Simulation summary

compound  space group  system  theory  volume [Å³/atom]  observed
Rb3ClBr2  P-3m1, #164  -  SCAN  39.1  -
Zr4S5Te3  Pm, #6  -  rev-vdW-DF2  25.7  -
MoTa2O8  Cmm2, #35  -  GGA-PBEsol  13.8  -
AlCu2Eu  R-3m, #166  -  optB88-vdW+U  20.6  -
HgCu2GeSeS2Te  Cm, #8  -  PET-OMAD-S (machine-learned potential)  22.2  -
Ir3ZrY2  P4/mmm, #123  -1% biaxial strain in the (001) plane  PET-MAD-S 1.6 (machine-learned potential)  19.2  -
NiCoSc6  Pmmm, #47  -  GGA-PBEsol  19.4  -
In2CdS4  R3m, #160  -  rev-vdW-DF2  24.7  In2CdS4 (Fd-3m): volume = 22.48 Å³/atom (diffraction)
ZnAg2SiTe4  I-4, #82  -  HSE06  30.1  -
Mg4IrPtAl2  P-6m2  at 6 GPa  r²SCAN  16.6  -
Co6NiGe  P-6m2, #187  -0.75% biaxial strain in the (0001) plane  GGA-PBEsol  10.6  -
BaSn3O4  P-62c  -  r²SCAN  19.5  -